Calculated properties

Pu$_{2}$O$_{3}$ (P-3m1, No. 164), uniaxially strained by +2.4% along [11-20]
functional: HSE06 hybrid DFT
largest spin moment on one atom: 4.280 μB
measured: Pu2O3 (P-3m1): ordered moment = 0.6 μB (for Pu, below 19 K, by neutron diffraction, on a polycrystal)

Ba$_{2}$FePtN (P4/mmm, No. 123), under 4 GPa
functional: HSE06 hybrid DFT
remark: doubtful: differences from other cells or methods may come from unequal k-meshes, smearings or other settings
largest spin moment on one atom: 2.629 μB

InFeI3 (C2/m)
functional: r2SCAN+rVV10
largest spin moment on one atom: 3.436 μB

Sr$_{2}$YRuO$_{6}$ (C2/m, No. 12)
functional: PBEsol+SOC
largest spin moment on one atom: 1.915 μB
largest orbital moment on one atom, in size: 0.031 μB
measured: Sr2YRuO6 (ordered perovskite): ordered moment = 1.85 μB (for Ru, bulk, Type I antiferromagnetic)

MnCr2SiSe6 (R3)
functional: HSE06 hybrid DFT
largest spin moment on one atom: 4.532 μB

Ag$_{2}$Cr$_{3}$TaS$_{8}$ (R-3m, No. 166), up-up-down magnetic order
functional: sX-LDA
largest spin moment on one atom: 3.401 μB

Eu$_{2}$SnSeTe$_{2}$ (Immm, No. 71)
functional: GGA-PBEsol
largest spin moment on one atom: 6.598 μB

RbSmO2 (R-3m), +1.5% uniaxial strain along [0001]
functional: HSE06 hybrid DFT
largest spin moment on one atom: 5.004 μB

InCoGaF$_{6}$ (C2, No. 5)
functional: r2SCAN+rVV10
largest spin moment on one atom: 2.690 μB

Ti$_{3}$VO$_{8}$ (Immm, No. 71), under biaxial strain of +1.5% in the (100) plane
functional: HSE06 hybrid DFT
largest spin moment on one atom: 0.981 μB

VSnPtS$_{6}$ (P3m1, No. 156)
functional: revTPSS
largest spin moment on one atom: 1.220 μB

MoAg$_{2}$ (Immm, No. 71)
functional: WC
remark: doubtful
largest spin moment on one atom: 0.880 μB

CsRbReO4 (I-4)
functional: r2SCAN+rVV10
largest spin moment on one atom: 0.603 μB

Gd2CuO4 (I4/mmm)
functional: HSE06 hybrid DFT
largest spin moment on one atom: 6.841 μB

Ni$_{2}$ZrSnO$_{6}$ (R3, No. 146), FM spin arrangement
functional: HSE06 hybrid DFT
largest spin moment on one atom: 1.722 μB

FeTa$_{2}$TeS$_{5}$ (Cm, No. 8)
functional: HISS
largest spin moment on one atom: 2.538 μB

IrNi$_{5}$ (C2/m, No. 12)
functional: GGA-PBEsol
largest spin moment on one atom: 0.704 μB

FeIr$_{2}$ (P-3m1, No. 164), up-up-down magnetic order
functional: r2SCAN meta-GGA
remark: doubtful: the run may have ended in a false, metastable or unconverged electronic or spin state
largest spin moment on one atom: 0.010 μB
energy relative to the parallel start: 1231 meV per Fe atom

Na$_{2}$Co$_{2}$TeO$_{6}$ (C2/m, No. 12)
functional: r2SCAN+SOC
largest spin moment on one atom: 2.647 μB
largest orbital moment on one atom, in size: 0.084 μB
measured: ordered moment = 1.83 μB (for Co, 1.6 K, neutron powder diffraction)

LiMgFeO$_{3}$ (Imm2, No. 44)
functional: r2SCAN0
largest spin moment on one atom: 4.241 μB

rutile VO2 (P42/mnm), spins up-up-down-down
functional: WC
remark: doubtful: differences from other cells or methods may come from unequal k-meshes, smearings or other settings
largest spin moment on one atom: 0.562 μB

Ca2MnO3 (Immm), +2.4% uniaxial strain along [010]
functional: r2SCAN meta-GGA
largest spin moment on one atom: 4.497 μB
energy relative to the unstrained cell: 3.936 meV/atom
uniaxial stress, positive in tension: 4.152 GPa

CsPrCdSe$_{3}$ (Cmcm, No. 63)
functional: HISS
largest spin moment on one atom: 1.992 μB

O (P42/mnm), at 6 GPa
functional: rev-vdW-DF2
largest spin moment on one atom: 0.806 μB

C$_{18}$H$_{19}$F$_{2}$FeN$_{6}$O$_{3}$S$_{2}$ (Cc, No. 9)
functional: optPBE-vdW
largest spin moment on one atom: 0.837 μB

KNaPuCl6 (Cm), +3% biaxial strain in the (001) plane
functional: GGA-PBEsol
largest spin moment on one atom: 4.280 μB
energy relative to the unstrained cell: 0.934 meV/atom
mean in-plane stress, positive in tension: 0.256 GPa

Ba2UAg2S5 (C2/m)
functional: HSE06 hybrid DFT
largest spin moment on one atom: 2.063 μB

MnAu2Ga (Fm-3m)
functional: GGA-PBEsol
largest spin moment on one atom: 3.733 μB

MoVS4 (R3m)
functional: TASK
largest spin moment on one atom: 1.198 μB

CrGa (Fd-3m, No. 227), in the CrAl lattice
functional: GGA-PBEsol
largest spin moment on one atom: 1.607 μB

Cu$_{4}$NiSi$_{2}$S$_{7}$ (C2, No. 5), under 6 GPa
functional: HSE06 hybrid DFT
largest spin moment on one atom: 1.432 μB

Pb$_{4}$MnSe$_{2}$Te$_{3}$ (I4mm, No. 107), under biaxial strain of -1.2% in the (001) plane
functional: r2SCAN+rVV10
remark: not the ground state
largest spin moment on one atom: 4.583 μB
energy relative to the unstrained cell: 3.598 meV/atom
mean in-plane stress, positive in tension: -1.623 GPa